First-principles data

* cubic Ra2AcTaO6 in Fm-3m: r2SCANh formation energy -3.27 eV/atom
* tetragonal CsHgCl3 in P4/mbm: HSE06 formation energy -1.31 eV/atom
* monoclinic NaCuFe2S4 in P2_1/m: r²SCAN formation energy -0.70 eV/atom
* orthorhombic calcium strontium orthosilicate in Pnma: r²SCAN formation energy -3.26 eV/atom
* monoclinic CdFe2F6 in C2/m: r2SCAN+U formation energy -2.48 eV/atom
* monoclinic Be4In3Al5S16 in Pm: r²SCAN formation energy -1.09 eV/atom
* hexagonal scandium monosulfide in P6_3/mmc: r²SCAN formation energy -2.06 eV/atom; vs experimental value: ScS (NaCl type, Fm-3m): formation enthalpy -413 kJ/mol (298 K)
* CoSO4·H2O in C2/c: r2SCAN+rVV10 formation energy -1.36 eV/atom; vs experimental value: formation enthalpy -1199 kJ/mol for CoH2SO5 (298.15 K, compiled experimental value)
* Li2PbO3 in C2/c: PBE formation energy -1.42 eV/atom
* cubic Fe3GeH in Pm-3m: PBE formation energy -0.04 eV/atom
* orthorhombic HfVMo in Imma: r²SCAN formation energy -0.14 eV/atom
* Na2ZnSn5 in C2: r²SCAN formation energy -0.17 eV/atom
* monoclinic NaPb2PdF11 in C2/m: r²SCAN formation energy -2.08 eV/atom
* rhombohedral niobium diboride in R-3m: r²SCAN formation energy -0.68 eV/atom; vs experimental value: NbB2 (P6/mmm): formation enthalpy -60 kcal/mol (298 K)
* rhombohedral Fr2GeH6 in R3m: r²SCAN formation energy -0.12 eV/atom
* monoclinic NaMn2CrO6 in C2/c: PBE+U formation energy -1.99 eV/atom
* tetragonal EuCoIrAs2 in I-4m2: r²SCAN formation energy -0.67 eV/atom
* cubic AsP in P2_13: PBE formation energy 0.07 eV/atom
* orthorhombic CaFe2F6 in Fddd: r2SCAN+U formation energy -3.05 eV/atom
* Li2Ga3 in I41/amd: r²SCAN formation energy -0.33 eV/atom
* rhombohedral Ti2SbTe2 in R-3m: r2SCAN+rVV10 formation energy -0.67 eV/atom
* monoclinic AgAs2O6 in C2/c: r²SCAN formation energy -1.05 eV/atom
* KCO2F in Cm: PBE0 formation energy -1.90 eV/atom
* cubic BaCl2 in Fm-3m, no spin: r²SCAN formation energy -2.95 eV/atom; vs experimental value: BaCl2 (Pnma): formation enthalpy -858.6 kJ/mol
* orthorhombic indium(I) bromide in Cmcm: HSEsol formation energy -0.69 eV/atom; vs experimental value: formation enthalpy -173.8 kJ/mol (298 K)
* Ba3Mn2O5Br in P4/mmm: r2SCAN+rVV10 formation energy -2.62 eV/atom
* monoclinic Ba2InBS5 in Cm: r²SCAN formation energy -1.46 eV/atom
* B3AsO6 in C2: r²SCAN formation energy -2.22 eV/atom
* trigonal MgAlSe2Br in P3m1: r2SCAN+rVV10 formation energy -1.31 eV/atom
* Cs3MnO3 in P-1: r²SCAN formation energy -1.65 eV/atom
* hexagonal Ba2FeRuO6 in P-6m2: r2SCAN+U formation energy -2.23 eV/atom
* orthorhombic Cs2ZnSi in Cmcm: r²SCAN formation energy -0.08 eV/atom